crystal; symmetry; case; method; remark; volume per atom [Å^3/atom]; experiment
FrNa2LiCu2P2; C2/m; -; r²SCAN; -; 24; -
IrAlO4; I4_1md; -2% uniaxial deformation along [110]; MACE-MPA-0 (machine-learned potential); -; 10; -
Mn; Im-3m; at 10 GPa; MEAM (force field); -; 12; Mn (I-43m) at ambient pressure: volume = 12.20 Å³/atom (diffraction)
Ti3Si4C7; R3m; (0001) plane strained biaxially by +1.6%; PBEsol; -; 12; -
Y3TiO; Pm-3m; -; AM05; -; 21; -
Bi7SbSe12; Pm; -; PET-OMAD-S+D3(BJ) (machine-learned potential); -; 26; -
Heusler TaCo2Al; -; -; EAM (force field); -; 14; -
Ti2RuNiSb2; I-42d; -; MACE-MPA-0 (machine-learned potential); -; 18; -
V4Pt3Co; P4/mmm; -; PBEsol; -; 14; -
La2TiN2Se2; I4/mmm; -; PBEsol; -; 18; -
ordered LaP0.8Sb0.2; C2/m; (001) plane strained biaxially by +0.5%; PET-OMat-S (machine-learned potential); -; 29; -
Y6Si2PTe3; C2/m; (001) plane strained biaxially by +3%; PBEsol; -; 27; -
ordered Hg0.5Zn0.5O; I4_1/amd; -; PBEsol; -; 12; -
CuAgCdSiSe2Te2; Aem2; -; r²SCAN; -; 27; -
AgZnTe2; I-42d; -; r²SCAN; -; 30; -
Nb2ZrSeTe5; P3m1; -; r2SCAN+D3(BJ); -; 27; -
CaIn2SiO6; Cc; (001) plane strained biaxially by -2.4%; PBEsol; -; 13; -
Pb2ZrO4; I4/mmm; at 12 GPa; TPSS; -; 15; -
ReO3; P6/mmm; -; PBEsol; -; 10; ReO3 (Pm-3m): volume = 13.02 Å³/atom (diffraction)
Ti4RuFe3; I4/mmm; (001) plane strained biaxially by -0.75%; PBEsol; -; 13; -
C8H7BrO2; P-1; at 4 GPa; rVV10; -; 9; C8H7BrO2 (P-1) at ambient pressure: volume = 10.70 Å³/atom (173 K, diffraction)
GeZrO3; R3m; -; LDA; -; 14; -
VWMoMn; P42/mmc; +0.5% uniaxial strain along [001]; r²SCAN; -; 14; -
NaInO2; R-3m; -; HSE06; -; 12; -
C4HN5; P2_1/c; (010) plane strained biaxially by +0.8%; r2SCAN+D3(BJ); -; 12; unstrained C4HN5 (P21/c): volume = 12.72 Å³/atom (200 K, diffraction)
TiVGe2Si2; F222; -; r²SCAN; -; 14; -
PbSnSe3; P4/mbm; -; MACE-MPA-0 (machine-learned potential); -; 29; -
AuCrTe2; Cm; -; PBEsol; not the ground state; 25; -
Mo5Ru3Ni2; Cm; at 10 GPa; PET-OMat-S (machine-learned potential); -; 14; -
HfZrNi4; F-43m; -; PBEsol; -; 13; -
Ba3Ag3Cd2InGe6; F222; -; PBEsol; -; 23; -
BaAgBr6; C2/m; -; r²SCAN; -; 32; -